First-principles data

RPBE run on Sc7AlN8 in #12 finished: theoretical ε(lowest unoccupied) − ε(highest occupied) = 0.113 eV
DFT-LDA run on α-SnO in #129, sheet, N = 3 layers finished: VBM depth below vacuum = 4.3 eV; vs observed: SnO (P4/nmm): ionisation energy = 4.65 eV (film, p-type, measured in air, photoelectron spectroscopy in air)
GGA-PBE run on ScAlO3 in R3c, neutral Sc vacancy, 40-atom cell, from the pure elements (remark: doubtful: it includes the strain energy of another functional's geometry) finished: energy of formation = 12.6 eV
MACE-MPA-0 (machine-learned potential) run on WC-type NbN finished: bulk modulus = 408 GPa; vs observed: NbN (hexagonal epsilon-NbN, P63/mmc): bulk modulus = 373.3 GPa (ceramic, 300 K, ultrasonic interferometry)